Simulation summary

formula & symmetry & case & method & remark & result & experiment \\
\hline
monoclinic S2 Se1 Ti3 & Cm & Hf atom occupying a Ti lattice site (next to 3 S and 3 Se), 1 out of 18 & MACE-MPA-0 (machine-learned potential) & - & substitutional energy 0.1 eV & - \\
awaruite (Ni$_{3}$Fe) & - & - & PBEsol & - & average volume per atom 11 Å³/atom & volume = 11.14 Å³/atom (diffraction) \\
trigonal Cl5 I1 Mg3 & P31m & nanosheet, 2-layer stack & r2SCAN+rVV10 & - & energy of cleavage 0.2 J m⁻² & - \\
Ti2CN & P4/mmm & - & r2SCAN & - & N(E) within ~0.2 eV of E$_{F}$ 0.303 states/eV per atom; mean Fermi speed 6.276 10⁵ m/s & - \\
monoclinic Co1 Fe5 Ni4 & P2/m & (110) surface plane, 6.4 Å slab & PBEsol & - & calculated electronic band gap 0.0 eV & - \\
tetragonal ordered Hf$_{0.5}$Zr$_{0.5}$O$_{2}$ & P$\bar{4}$m2 & neutral Hf vacancy defect, 24-atom host supercell, chemical potentials taken from the elemental phases & PBEsol & - & defect formation energy 16.8 eV & - \\
rhombohedral ordered NaCl$_{0.5}$Br$_{0.5}$ & R$\bar{3}$m & (11$\bar{2}$0) surface plane, 10.4 Å slab & MS2 & doubtful: it includes the strain energy of another functional's geometry & surface energy σ 0.3 J m⁻² & - \\
orthorhombic Mo2 Ti1 & Fmmm & (001) surface plane, 6.6 Å slab & PBE & doubtful: it includes the strain energy of another functional's geometry & surface energy σ 2.6 J m⁻² & - \\
monoclinic ordered PdTe$_{0.5}$Se$_{1.5}$ & P2$_{1}$ & nanosheet, layer number N = 1 & rev-vdW-DF2 & doubtful & EA 4.1 eV & - \\
IrCo & C2/m & (001) surface, 4.3 Å film & PBEsol & - & N(E) within ~0.2 eV of E$_{F}$ 1.431 states/eV per atom; maximum site-projected spin moment 1.657 Bohr magnetons & - \\
Ge3 Mg2 O8 & - & (100) surface slab, ~10 Å thick, indexed on the ordered crystal's axes, outermost Mg replaced by Sn & LAK & - & calculated electronic band gap 4.0 eV & - \\
beta-Si3N4 & P63/m & (0001) surface, 7.3 Å film & PBE0@PBE & - & calculated electronic band gap 4.0 eV & bulk Si3N4 (amorphous): band gap = 5.0 eV (stoichiometric) \\